Crystal, Space group, Case, Theory, Remark, Result, measured
CoAg(112̄0) slab, No. 187, 6.8 Å thin film, GGA-PBE, -, total magnetic moment per atom 0.87 μB per atom, -
WMoS₂O₂, No. 65, -, revPBE, doubtful: it includes the strain energy of another functional's geometry, mixing energy relative to WMoO₄ and WMoS₄ in the Cmmm structure 136.8 meV per atom, -
Ga5AlN4P2, P3m1, "neutral N interstitial, 36-atom cell, from the pure elements", PET-OMAD-S (machine-learned potential), -, energy of formation 1.43 eV, -
In₂GaAlN₄, No. 156, "neutral missing Al atom (VAl), 32-atom host supercell, chemical potentials taken from the elemental phases", r2SCAN meta-GGA, -, energy of formation 8.40 eV, -
TiMo₃N₂(010) slab, No. 44, 6.3 Å thin film, r2SCAN meta-GGA, -, WF 3.80 eV, -
Ga₂AlN₃(010) slab, No. 44, 14.2 Å thin film, GGA-PBE, doubtful: it includes the strain energy of another functional's geometry, specific surface energy 1.78 J/m^2, -
příbramite (CuSbSe₂), -, "(010) surface, 8.1 Å thin film", GGA-PBE, -, theoretical bandgap energy 0.43 eV, "CuSbSe2 (Pnma): optical gap = 1.04 eV (taken as an indirect gap, at an unstated temperature, by diffuse reflectance, on a powder)"
IrCo₄(001) slab, No. 12, 5.4 Å thin film, GGA-PBE, -, specific surface energy 2.63 J/m^2, -
Ba₂HF₃, No. 160, "S on the F site (SF) (site 3 of 3), on 1 of 12 sublattice sites", GGA-PBEsol, -, a-axis lattice constant 4.401 Å; lattice parameter c 22.13 Å; ⟨d⟩ from the doped site to its 4 NNs 2.872 Å; change in average atomic volume 5.028 %, -
Li₂ZnSi₃, No. 8, "neutral missing Li atom (VLi) (10-fold site), 24-atom host supercell, chemical potentials taken from the elemental phases", PW91, doubtful: it includes the strain energy of another functional's geometry, energy of formation 0.82 eV, -
Cu₂GaAlO₄, No. 164, "Sn on the Al site (SnAl), -1.2% (0001) epitaxial strain, dopant fraction 1/4", GGA-PBEsol, -, ΔE_sub 6.54 eV, -
Ti₄NbRuC₃N₃, No. 6, -, LAK, -, theoretical bandgap energy 0.00 eV, -
TaNbN, No. 129, -, GGA-PBEsol, -, elastic modulus C33 427.7 GPa; elastic modulus C44 94.26 GPa, -
YNbO₄, No. 4, -, GGA-PBE, -, theoretical widest gap in the density of states around E_F 2.532 eV; theoretical highest occupied to lowest unoccupied eigenvalue gap 2.532 eV, "YNbO4 (C2/c): band gap = 4.1 eV (powder, absorption edge and luminescence excitation)"
fcc Co, -, -, GGA-PBEsol, -, bulk modulus 232 GPa, bulk modulus = 182 GPa (300 K)
W₃S₅Se, No. 8, "two-dimensional crystal, 2L", PBE+D3(BJ), doubtful, average electron effective mass 0.63 m_e, -